1. Ti2MoB6 (P6/mmm): PBEsol wavenumber of the lowest-lying optical phonon at the Brillouin zone centre (negative if imaginary) 259.9 cm^-1, e-ph resistivity at 300 K (I ∥ ab) 11.63 μΩ·cm, phonon resistivity ρph parallel to c at T = 300 K 11.66 μΩ·cm, electron-phonon interaction constant lambda 0.487, average distance an electron travels between collisions at 300 K 9.047 nm
2. Cu3Mg2Si (R-3m): r2SCAN average DOS within approximately ±0.2 eV of the Fermi level 0.228 states/eV per atom
3. AgI2Tl (I4/mcm), 4 GPa: r2SCAN volume per atom 30.1 Å³/atom [lab value: AgI2Tl (I4/mcm) at ambient pressure: volume = 33.30 Å³/atom (diffraction)]
4. Al2AsO8Ta (Cmmm): N12 conduction-band effective mass 0.63 m₀
5. Ca2CdO3 (P-3m1): optB88-vdW volume per atom 13.8 Å³/atom
6. CuPt-ordered GaAlAs2 (R3m), +1.5% biaxial strain in the (0001) plane: evGW0@r2SCAN computed Eg 1.63 eV
7. GaO3Si (P-31m): r2SCAN conduction-band effective mass 0.41 m₀
8. BeLiP (P4/nmm), uniaxially strained by +1.5% along [001], zero transverse strain: PBEsol conduction-band effective mass 0.32 m₀
9. orthorhombic perovskite LaO3Y: PBEsol low-frequency dielectric constant 42.3 [lab value: LaO3Y (Pnma): static permittivity = 29 (film, La2O3 and Y2O3 combined 1:1)]
10. LiNiPbSc (F-43m): PBEsol harmonic average of the effective mass of holes over crystal directions 0.350 m₀, G_VRH 58.05 GPa, E_VRH 143.5 GPa, stiffness matrix element C11 145.6 GPa, stiffness matrix element C12 62.82 GPa
11. Ca5S3SeTe (Cm): r2SCAN ⟨dNN⟩ (Ca site, 6-fold coordination) 2.949 angstrom
12. AsC2Hf4Si (P-6m2): r2SCAN mass density 11.15 g cm⁻³, mean distance to the closest neighbouring atom 2.417 angstrom, cell length a 3.360 angstrom, cell length c 12.81 angstrom, ⟨dNN⟩ (Hf site, 3-fold coordination) 2.306 angstrom
13. CuMgPtTi (F-43m): HSE12s (remark: without LO-TO splitting) highest-frequency Γ mode without LO–TO splitting 307 cm^-1
14. Ge4Ni2Pd (R-3m), +4.5% biaxial strain parallel to (0001): GAM average DOS within approximately ±0.2 eV of the Fermi level 0.412 states/eV per atom, strain energy 35.08 meV/atom, ⟨σ∥⟩ (tension positive) 7.079 GPa
15. BaNaO6ScW (F-43m): MACE-MPA-0 (machine-learned potential) volume per atom 13.6 Å³/atom
16. As2In7Sb5 (R3m): N12 (remark: doubtful: it includes the strain energy of another functional's geometry) formation energy from the elements -0.06 eV/atom